DFT results

Q: What does DFT-PBEsol give for Si2GeC in P-4m2 (+1.6% uniaxial strain along [110])?
A: The volume is 15.1 Å³/atom.

Task: estimate the PET-OMat-S+D3(BJ) (machine-learned potential) result for AlH3 in Pnnm (-3% biaxial strain in the (010) plane).
Answer: volume 8.9 Å³/atom
Measurements on unstrained AlH3 (Pnnm) find a volume of 9.52 Å³/atom (293 K, diffraction).

Task: estimate the DFT-PBE result for MgCdZn2O4 in Pm ((100) in-plane biaxial strain of +2%).
Answer: volume 13.4 Å³/atom

Task: estimate the PET-OMat-S (machine-learned potential) result for La2Co2AlAs in P4mm ((001) in-plane biaxial strain of +1.5%).
Answer: volume 21.5 Å³/atom

Q: What does PBE+D3(BJ) give for Ag2CoGeO4 in P-3m1 (+1% biaxial strain in the (10-10) plane)?
A: The volume is 13.0 Å³/atom.

Task: estimate the DFT-r2SCAN result for NaLiCu2S2 in Immm.
Answer: volume 22.6 Å³/atom

Task: estimate the r2SCAN+D3(BJ) result for In2Ga2Se3Te in P3m1.
Answer: volume 28.4 Å³/atom

Task: estimate the Tersoff (force field) result for silica in P6322 (at a pressure of 6 GPa).
Answer: volume 15.4 Å³/atom
Experiment gives SiO2 (P3221) at ambient pressure a volume of 12.56 Å³/atom (diffraction).

Q: What does DFT-PBE give for Zr2PbO3 in P-6m2 (remark: doubtful: it relaxed to a cell whose proportions differ from the given one's by over 8%)?
A: The volume is 16.8 Å³/atom.

Task: estimate the DFT-PBEsol result for Cr4GaTlC2 in P-6m2.
Answer: volume 11.7 Å³/atom

Q: What does PET-OMAD-S (machine-learned potential) give for K2GaBO4 in F-43m?
A: The volume is 13.5 Å³/atom.

Task: estimate the PET-OMAD-S (machine-learned potential) result for Hf3TiN4 in Pm-3m.
Answer: volume 10.9 Å³/atom

Q: What does DFT (LDA) give for TlCaCl3 in Pm-3m?
A: The volume is 27.8 Å³/atom.

Q: What does DFT-PBE give for NaP2BiSe6 in P21 ((001) in-plane biaxial strain of +1%)?
A: The volume is 27.1 Å³/atom.

Task: estimate the DFT-PBE result for NaLiSe in F-43m ((001) in-plane biaxial strain of -0.75%).
Answer: volume 22.6 Å³/atom

Task: estimate the rev-vdW-DF2 result for MnPTe3 in C2.
Answer: volume 26.2 Å³/atom